DFT results

## Pt2Pd3K4Cs6C10 (P1)
HSE06 results
calculated direct gap Eg^dir: 2.24 eV
calculated Eg^SOC: 2.07 eV

## ZnCdMgAs2 (P3m1)
HSE06 results
calculated direct gap Eg^dir: 0.88 eV

## NaPbLaSnP4S12 (P1)
HSE06 results
calculated direct gap Eg^dir: 3.11 eV
calculated Eg^SOC: 2.94 eV

## PbSb3OSe3SF (C2/m)
HSE06+D3 results
calculated direct gap Eg^dir: 1.40 eV
calculated Eg^SOC: 1.24 eV

## SrRbSb (P4/nmm)
HSE06 results
calculated direct gap Eg^dir: 1.85 eV
calculated Eg^SOC: 1.71 eV

## InGaN2 (Pna21)
HSE06 results
calculated direct gap Eg^dir: 1.72 eV
lab value: In0.5Ga0.5N (alloy, wurtzite, P63mc): band gap 1.75 eV (film, 295 K, optical absorption)

## beta-MoAg2O4
HSE06 results
calculated direct gap Eg^dir: 3.65 eV
ρ_calc: 6.03 g/cc
E_compound − E_competing phases: -33 meV/atom
lab value: optical gap 3.38 eV (the highest of five samples, the lowest being 3.30 eV, at an unstated temperature, by diffuse reflectance, on a powder), density 6.18 g/cm³

## Be2SiON2 (I-4m2)
HSE06 results
calculated direct gap Eg^dir: 5.87 eV
ρ_calc: 3.20 g/cc
E_compound − E_competing phases: 32 meV/atom

## CaHfB2O6 (R-3)
HSE06 results
calculated direct gap Eg^dir: 6.98 eV

## SbICl2 (P21/m)
HSE06+D3 results
calculated direct gap Eg^dir: 3.61 eV
ρ_calc: 4.27 g/cc
E_compound − E_competing phases: 25 meV/atom

## SiSe2 (I-4)
HSE06 results
calculated direct gap Eg^dir: 3.32 eV
ρ_calc: 2.73 g/cc
E_compound − E_competing phases: 20 meV/atom
lab value: SiSe2 (Ibam): density 3.65 g/cm³

## vaterite-type DyBO3 (C2/c)
HSE06 results
remark: 4f levels left out
calculated direct gap Eg^dir: 7.27 eV

## 2H-BaNiO3 (P63/mmc)
r2SCAN+U+rVV10 results
calculated direct gap Eg^dir: 1.99 eV

## PdO2 (P-3m1)
HSE06 results
calculated direct gap Eg^dir: 2.83 eV

## ordered Mg0.25Zn0.75S (P-43m)
HSE06 results
calculated direct gap Eg^dir: 3.62 eV
lab value: Mg0.25Zn0.75S (alloy, P63mc): band gap 3.95 eV (film, 300 K, optical transmission)

## Lu2Pb4O7 (Aem2), NM calculation
r²SCAN results
calculated direct gap Eg^dir: 2.35 eV

## ordered GaSe0.5S0.5 (R3m)
r²SCAN results
calculated direct gap Eg^dir: 1.91 eV

## SnGeAs3P (P2)
HSE06 results
calculated direct gap Eg^dir: 1.68 eV
ρ_calc: 4.55 g/cc

## Pb2BiAuS4 (Cm)
HSE06 results
calculated direct gap Eg^dir: 1.48 eV

## MgMnGe (Pnma)
r²SCAN results
calculated direct gap Eg^dir: 0.42 eV

## BAsO3 (Cc)
r²SCAN results
calculated direct gap Eg^dir: 5.44 eV

## vacancy-ordered double perovskite Rb2TiCl6 (Fm-3m)
HSE06 results
calculated direct gap Eg^dir: 3.48 eV
calculated Eg^SOC: 3.43 eV

## La2Be2SiO7 (P21)
HSE06 results
calculated direct gap Eg^dir: 6.26 eV
calculated Eg^SOC: 6.18 eV
ρ_calc: 5.05 g/cc
E_compound − E_competing phases: 61 meV/atom

## BiScSe3 (R3m)
HSE06 results
calculated direct gap Eg^dir: 1.51 eV